Computed values

r²SCAN+rVV10 gives Ag₂PbCl₆ [C2/c] a mean atomic volume of 25.4 Å³/atom. r²SCAN+U+rVV10 predicts that Na₃Tl₃VBr₈ [R3̄m] has a mean atomic volume of 31.3 Å³/atom. r²SCAN gives Pd₃AuBi₂Sb₆ [R3̄] a mean atomic volume of 24.3 Å³/atom. r²SCAN predicts that Zr2AgGa [Fm-3m] has a mean atomic volume of 19.4 Å³/atom. r²SCAN predicts that Ag₄OF₂ [I4/mmm] has a mean atomic volume of 16.2 Å³/atom. r²SCAN gives K₂LaPuO₄ [P2/m] a mean atomic volume of 18.0 Å³/atom. r²SCAN+U+rVV10 gives CrSb₂F₁₂ [P1̄] a mean atomic volume of 13.1 Å³/atom. r²SCAN gives Ba₆AgAu₂P [R3] a mean atomic volume of 44.7 Å³/atom. r²SCAN gives NbW₆Mo [P4/mmm] a mean atomic volume of 16.1 Å³/atom. r²SCAN gives AgCuGa2Se4 [I-4] a mean atomic volume of 23.3 Å³/atom. r²SCAN gives beta-Mn₃Al₉Si a mean atomic volume of 14.3 Å³/atom. In experiments on C6H6B2O4F2 (P-1), the volume is 9.34 Å³/atom (100 K, diffraction). r²SCAN+rVV10 gives C₆H₆B₂O₄F₂ [P1̄] a mean atomic volume of 8.8 Å³/atom. r²SCAN predicts that Sr₂MgPt₄Ga₃ [P4̄m2] has a mean atomic volume of 19.9 Å³/atom. r²SCAN predicts that SrVRh₂ [P4/mmm] has a mean atomic volume of 17.7 Å³/atom. r²SCAN+rVV10 predicts that Rb₂AgCdCl₅ [Cmc2₁] has a mean atomic volume of 27.4 Å³/atom. r²SCAN gives Ti₄AlC₂ [Cmcm] a mean atomic volume of 13.2 Å³/atom. r²SCAN gives Na3IrH6 [Pnma] a mean atomic volume of 11.5 Å³/atom. r²SCAN+rVV10 gives NbOBr₃ [P4̄2₁m] a mean atomic volume of 26.0 Å³/atom. r²SCAN gives Sr₂AgIn₂ [Amm2] a mean atomic volume of 30.2 Å³/atom. r²SCAN predicts that HfRh₅Ge [P4/mmm] has a mean atomic volume of 15.2 Å³/atom. r²SCAN gives Hf₂Co [C2/m] a mean atomic volume of 18.0 Å³/atom. r²SCAN predicts that Ti₆ZnSb [Pm3̄] has a mean atomic volume of 17.0 Å³/atom. r²SCAN+rVV10 predicts that C12H17Cl2N2O3Re [P1] has a mean atomic volume of 10.3 Å³/atom. r²SCAN predicts that Y₃Cu₂In [P4/mmm] has a mean atomic volume of 22.7 Å³/atom. r²SCAN predicts that UPtIn [P6̄2m] has a mean atomic volume of 22.3 Å³/atom. r²SCAN gives NaMgHgF₅ [C2/c] a mean atomic volume of 14.5 Å³/atom. r²SCAN gives La2MoMnSi2C [Cm] a mean atomic volume of 19.7 Å³/atom. r²SCAN gives BaSr₃ [R3̄m] a mean atomic volume of 57.7 Å³/atom. r²SCAN predicts that CaMg₂Ge₂ [I4/mmm] has a mean atomic volume of 22.1 Å³/atom. r²SCAN predicts that Ba₂P₆O₁₇ [P2₁] has a mean atomic volume of 14.2 Å³/atom. r²SCAN predicts that Ag₃Zn₂Al [Cmmm] has a mean atomic volume of 15.7 Å³/atom. r²SCAN+rVV10 gives Tl₂CaSnCl₆ [R3] a mean atomic volume of 30.2 Å³/atom.